monoclinic Sr2ScIn3O8 (Cm) by HSE06 (remark: doubtful: it includes the strain energy of another functional's geometry) => ΔH_mix relative to SrSc2O4 (Cmcm) and SrIn2O4 (Cmcm) 8.001 meV per atom
tetragonal HfZrMoZn (P4mm) by vdW-DF3-opt2 => electronic DOS in a window of about ±0.2 eV centered on the Fermi energy 0.882 states/eV per atom, average v_F 3.719 10⁵ m/s
monoclinic Ca4MgCdPd4 (C2/m) by r²SCAN+D3(BJ) => ΔE_f -0.7 eV per atom
rhombohedral CsIF6 (R-3m) by r2SCAN (remark: doubtful: two programs disagree under PBEsol) => cell volume per atom 20 Å³/atom
orthorhombic La4RuZn (Cmmm) by HSE06 (remark: doubtful: it includes the strain energy of another functional's geometry) => ΔE_f -0.1 eV per atom
tetragonal Fe8In (I4/mmm) by r2SCAN => ΔE_f 0.1 eV per atom
tetragonal MgMnCo4Au2N2 (I4/mmm) by PET-OMat-S (machine-learned potential) => Hill-averaged shear modulus G_H 77.60 GPa, Hill Young's modulus E_H 201.3 GPa, c11 318.3 GPa, c12 115.0 GPa, c13 93.27 GPa, c33 261.3 GPa
monoclinic ZnAu2GeS2Se2 (C2) by HSE12 => theoretical E_gap 1.7 eV
half-Heusler TiPdGe by PET-OMat-S (machine-learned potential) => min. optical phonon freq. at Γ (imag. as negative) 202.7 cm-1
cubic MnAu2Ga (Fm-3m), +1.2% uniaxial strain along [110] by MACE-MPA-0 (machine-learned potential) (remark: without LO-TO splitting) => top zone-centre optical mode 154 cm-1
tetragonal BiTaSe4 (I41/a) by HISS+SOC => average electron effective mass 0.56 m_0
SnSi3Ge6 (Cm) by PBEsol => speed of sound (longitudinal, polycrystalline) 5.429 km s⁻¹, polycrystalline transverse sound velocity 3.258 km s⁻¹, θ_D from elastic constants 377.6 K
orthorhombic HfCuGaAl (Pmmm) by PET-MAD-S 1.6 (machine-learned potential) => bulk modulus K 111 GPa
orthorhombic TaW2MoSi8 (Cmmm) by r²SCAN+SOC => ΔE_f -0.4 eV per atom
rhombohedral RbErTe2 (R-3m), on the lattice of KErTe2 by PBEsol (remark: doubtful) => electronic DOS in a window of about ±0.2 eV centered on the Fermi energy 1.653 states/eV per atom
SrNiSnN (P4/nmm) by HSE06 (remark: doubtful: it includes the strain energy of another functional's geometry) => ΔE_f -0.4 eV per atom
monoclinic HgSnSTe (C2/m) by SevenNet-l3i5 (machine-learned potential) => min. optical phonon freq. at Γ (imag. as negative) -65.50 cm-1
orthorhombic Zr2VCrGe2 (Immm) by rev-vdW-DF2 (remark: doubtful) => electronic DOS in a window of about ±0.4 eV centered on the Fermi energy 0.606 states/eV per atom, spin polarization near the Fermi level 9.98 %, maximum atom-resolved spin moment 1.222 μB
tetragonal K2Ca2BiAs (P4mm), +0.75% biaxial strain in the (001) plane by SevenNet-0 (machine-learned potential) => E_strain 0.353 meV per atom, average of the two in-plane principal stresses (tension taken as positive) 0.199 GPa
rhombohedral ordered W0.5Mo0.5O3 (R3m), +2% uniaxial strain along [0001], other dimensions held by HSE06 => average nearest-neighbor distance ⟨d_NN⟩ 1.755 Å, shortest Mo–X distance (X in the first shell) 1.747 Å, longest Mo bond length in the first coordination shell 1.747 Å
rhombohedral Pb4SSeTe2 (R3m) by PBEsol => ΔE_f -0.3 eV per atom
orthorhombic Ag2GeSiS4 (Fmm2) by r2SCAN => ΔE_f -0.4 eV per atom
Ag2Al2Se3S (C2) by PBEsol => cell volume per atom 23 Å³/atom
cubic CuPdZnGa (F-43m) by PBEsol => cell volume per atom 13 Å³/atom
tetragonal AgCoB (P4/nmm), on the lattice of MgCoB by PBEsol => theoretical E_gap 0.0 eV
tetragonal CsCo2P2 (I4/mmm), +1.6% uniaxial strain along [001] by PET-OMat-S (machine-learned potential) => E_strain 0.820 meV per atom, longitudinal stress in uniaxial tension (+) or compression (−) 0.795 GPa
orthorhombic Cs2SnBrCl3I2 (Fmm2) by r2SCAN => theoretical E_gap 1.5 eV
rhombohedral In2GaAlP4 (R3m) by r2SCAN => cell volume per atom 23 Å³/atom
tetragonal CoCu5 (P4/mmm), +2.25% uniaxial strain along [001] by r2SCAN (remark: without LO-TO splitting) => top zone-centre optical mode 253 cm-1
monoclinic ordered Al0.25Ga0.75O (C2) by r2SCAN => cell volume per atom 13 Å³/atom
wurtzite ZnSe (P63mc) by Stillinger-Weber (force field) => cell volume per atom 23 Å³/atom; vs measured: volume 22.39 Å³/atom (diffraction)
tetragonal AgCuHgGeSe4 (I-4) by PET-OMAD-S (machine-learned potential) => bulk modulus K 58 GPa